Q: What does DFT-r2SCAN give for B6O (R-3m) (at 2 GPa)?
A: The volume per atom is 7.3 Å3/atom.
Experimentally, B6O (R-3m) at ambient pressure has a volume of 7.37 Å³/atom (diffraction).

Task: estimate the DFT-HSE06 result for V3Cr (P4/mmm).
Answer: volume per atom 12.5 Å3/atom

Q: What does rigid-ion Morse (force field) give for Zr3GeO8 (I-42m) (-1% (110) biaxial strain)?
A: The volume per atom is 11.0 Å3/atom.
In the lab, unstrained Zr3GeO8 (I-42m) shows a volume of 10.91 Å³/atom (diffraction).

Q: What does PET-OMAD-S (machine-learned potential) give for RbAlSe2 (I4/mcm)?
A: The volume per atom is 27.2 Å3/atom.

Task: estimate the DFT-PBEsol result for silicon diselenide (SiSe2) (I-42d) (+1.2% (001) biaxial strain).
Answer: volume per atom 25.7 Å3/atom
In the lab, unstrained SiSe2 (Ibam) shows a volume of 28.28 Å³/atom (diffraction).

Q: What does DFT (LDA) give for trigonal Se (P3121) (+2% uniaxial strain along [0001]) (remark: doubtful: it relaxed to a cell whose proportions differ from the given one's by over 8%)?
A: The volume per atom is 23.0 Å3/atom.
Measurements on unstrained Se (P3221) find a volume of 27.10 Å³/atom (diffraction).

Task: estimate the PET-OMat-S (machine-learned potential) result for AlHfZn (I4mm).
Answer: volume per atom 17.4 Å3/atom

Task: estimate the DFT-HSE06 result for Mo3As2P (P-62c).
Answer: volume per atom 15.2 Å3/atom

Task: estimate the DFT-r2SCAN result for MgAl2Te4 (P-42m).
Answer: volume per atom 32.7 Å3/atom

Q: What does DFT-HSE06 give for YZrSnC (P6_3mc)?
A: The volume per atom is 19.8 Å3/atom.

Q: What does DFT-r2SCAN give for CdHgSe2 (P-4m2)?
A: The volume per atom is 29.3 Å3/atom.

Q: What does DFT-r2SCAN give for ordered AlP0.5As0.5 (P-4m2)?
A: The volume per atom is 21.6 Å3/atom.

Q: What does DFT-PBEsol give for CuZn2AlS4 (I-42m)?
A: The volume per atom is 18.6 Å3/atom.

Q: What does DFT (LDA) give for MgScCu2 (Fm-3m)?
A: The volume per atom is 15.0 Å3/atom.

Q: What does r²SCAN+rVV10 give for Ti4Co2Al3Ga3 (I4/mmm)?
A: The volume per atom is 14.2 Å3/atom.

Q: What does DFT-r2SCAN give for Co3NiCu8 (P-3m1)?
A: The volume per atom is 11.2 Å3/atom.

Task: estimate the HSE06+D3 result for solid hydrogen peroxide (HO) (P4_12_12) (8 GPa).
Answer: volume per atom 6.3 Å3/atom
In experiments on HO (P41212) at ambient pressure, the volume is 8.24 Å³/atom (diffraction).

Task: estimate the vdW-DF-C09 result for SrGeSe2 (Cm).
Answer: volume per atom 27.6 Å3/atom

Q: What does MACE-MPA-0 (machine-learned potential) give for Li2ZrGeN2O2 (Pmm2)?
A: The volume per atom is 10.4 Å3/atom.

Task: estimate the DFT-r2SCAN result for TiNbGe (P4/nmm).
Answer: volume per atom 16.3 Å3/atom

Task: estimate the DFT (LDA) result for Cs2MgPbTe4 (I-42m).
Answer: volume per atom 36.8 Å3/atom

Task: estimate the SG4 result for LaY4Ag (P4/mmm).
Answer: volume per atom 29.3 Å3/atom

Q: What does WC give for wurtzite aluminum antimonide (P6_3mc)?
A: The volume per atom is 29.1 Å3/atom.
In the lab, AlSb (F-43m) shows a volume of 28.86 Å³/atom (diffraction).

Task: estimate the SevenNet-0 (machine-learned potential) result for Ag7Sn (Fm-3m).
Answer: volume per atom 18.8 Å3/atom

Q: What does DFT (LDA) give for LiZrIrSi (F-43m)?
A: The volume per atom is 14.3 Å3/atom.

Q: What does r²SCAN+rVV10 give for ordered Si0.5Ge0.1Sn0.4 (I-4m2) (4 GPa)?
A: The volume per atom is 24.6 Å3/atom.

Task: estimate the DFT-PBEsol result for TlGaPAs (R3m).
Answer: volume per atom 24.9 Å3/atom

Q: What does PET-MAD-S 1.6 (machine-learned potential) give for Cs2MgSnCl6 (Fm-3m)?
A: The volume per atom is 30.1 Å3/atom.

Task: estimate the DFT-r2SCAN result for InGa5B2Sb8 (R3m) (uniaxially strained by -3% along [11-20]).
Answer: volume per atom 26.4 Å3/atom

Q: What does DFT-r2SCAN give for scandium niobate (ScNbO4) (C2/c)?
A: The volume per atom is 11.0 Å3/atom.

Task: estimate the rVV10 result for Hf2SnPtSe8 (P3m1).
Answer: volume per atom 25.2 Å3/atom

Q: What does DFT-PBEsol give for NaPtAgGe2 (I-4m2)?
A: The volume per atom is 19.2 Å3/atom.